Simulation summary

SrCa₆Si in P4/mmm, tetragonal / LDA / formation energy from the elements -0.1 eV/atom
Cu₂GaAlO₄ in P6̄m2, hexagonal / GGA-PBE / atomic volume 11 A^3/atom
KLaHf₂O₆ in Amm2, orthorhombic, started as Amm2 / MACE-MPA-0 (machine-learned potential) / formation energy from the elements -3.5 eV/atom
RuNiAl₂ in P4mm, tetragonal, +1% uniaxial strain along [001] / SevenNet-l3i5 (machine-learned potential) / atomic volume 13 A^3/atom
MoCrO5S in Pm, -1.5% biaxial strain in the (001) plane, other dimensions held / PBE+D3(BJ) / E_strain 2.128 meV atom⁻¹ / average in-plane normal stress (+ tensile, − compressive) -1.341 GPa
TaWS₄ in P6̄m2, hexagonal, at 1 GPa / optB88-vdW / D(E) averaged from about 0.2 eV below to about 0.2 eV above EF 0.394 states/eV per atom
Cu₂FeSiTe₄ in Fmm2, orthorhombic, +1.6% biaxial strain in the (001) plane, other dimensions held / GGA-PBEsol / net magnetization 0.0 Bohr magnetons per atom
rocksalt AgBr in Fm3̄m, cubic / r²SCAN / incompressibility 46 GPa; vs measured: bulk modulus 40.6 GPa (rock salt, 298 K, adiabatic, ultrasonic pulse)
ordered Bi₂Se₁.₅Te₁.₅ in Cm, monoclinic / LDA / calculated band gap 0.0 eV
La₂ScTiO₆ in Fm3̄m, cubic / MACE-MPA-0 (machine-learned potential) / formation energy from the elements -3.4 eV/atom
La3Y3TaNbO14 in P1, +0.8% biaxial strain in the (001) plane / GGA-PBEsol / calculated band gap 3.2 eV
Sb2S3, sheet / GGA-PBEsol / lowest optical phonon frequency at Γ (imaginary shown as negative) 55.79 cm-1
ScTaO₄ in I4̄m2, tetragonal / LDA / atomic volume 13 A^3/atom
Ga₃PAs₂ in Cm, monoclinic, +2.4% uniaxial strain along [001] / HSE06@PBE / calculated Eg^dir 1.143 eV
SnZrTe₄, freestanding sheet, +3% biaxial strain in its plane / GGA-PBE / calculated band gap 0.0 eV
K2Ni3ZrF12 in R-3m / PBE+U / max. atomic spin moment ms 1.840 μB
MoP in P6₃/mmc, hexagonal / GGA-PBE / atomic volume 15 A^3/atom; vs measured: MoP (P-6m2): volume 14.35 Å³/atom (diffraction)
CaBe₂N₂ in P3̄m1, trigonal / GGA-PBEsol / static relative permittivity 14
Rb2K2Ni2O5 in P21/c / PBE+U / length of lattice vector a 6.781 Å / lattice constant b 6.002 Å / unit-cell parameter c 9.967 Å / ∠(a, c) of the conventional cell 99.80 deg
AsTaO₄ in Cmmm, orthorhombic / GGA-PBE / calculated Eg^dir 1.317 eV
ZrTiSi2 in Pmmn / PET-OMat-S (machine-learned potential) / formation energy from the elements -0.6 eV/atom
Ge₂Bi₂STe₄ in Cm, monoclinic / GGA-PBE / formation energy from the elements -0.1 eV/atom
MoSiC₂ in R3m, rhombohedral, +2.4% biaxial strain in the (10-10) plane / PET-MAD-S 1.6 (machine-learned potential) / atomic volume 12 A^3/atom
antiperovskite La3InN in Pm-3m, -1% biaxial strain in the (001) plane / GGA-PBEsol / atomic volume 26 A^3/atom; vs measured: unstrained La3InN (Pm-3m): volume 26.96 Å³/atom (diffraction)
MgCuP in Pnma, orthorhombic, +2% biaxial strain in the (100) plane, other dimensions held / GGA-PBEsol (remark: without LO-TO splitting) / maximum zone-center phonon frequency (no LO-TO splitting) 321 cm-1
ZrNi₄As₂ in P4₂/mnm, tetragonal, +1% biaxial strain in the (001) plane / PET-MAD-S 1.6 (machine-learned potential) / atomic volume 13 A^3/atom
NaSbF₆ in Fm3̄m, cubic, +1.6% uniaxial strain along [110] / GGA-PBEsol / atomic volume 19 A^3/atom; vs measured: unstrained NaSbF6 (Fm-3m): volume 17.13 Å³/atom (diffraction)
Pb2ZrTiO6 in Pmm2, at 5 GPa / GGA-PBEsol / atomic volume 13 A^3/atom
TlCuZrN2 in P-4m2 / GGA-PBEsol / calculated band gap 0.0 eV
PtO₂, freestanding sheet / rSCAN / conduction band minimum below the vacuum level 5.4 eV
B₈N₇Sb in Fmm2, orthorhombic / GFN1-xTB (tight binding) / atomic volume 10 A^3/atom
Cr₂I₂ClBr₃, freestanding sheet, +0.5% biaxial strain in its plane / GGA-PBE / calculated band gap 1.3 eV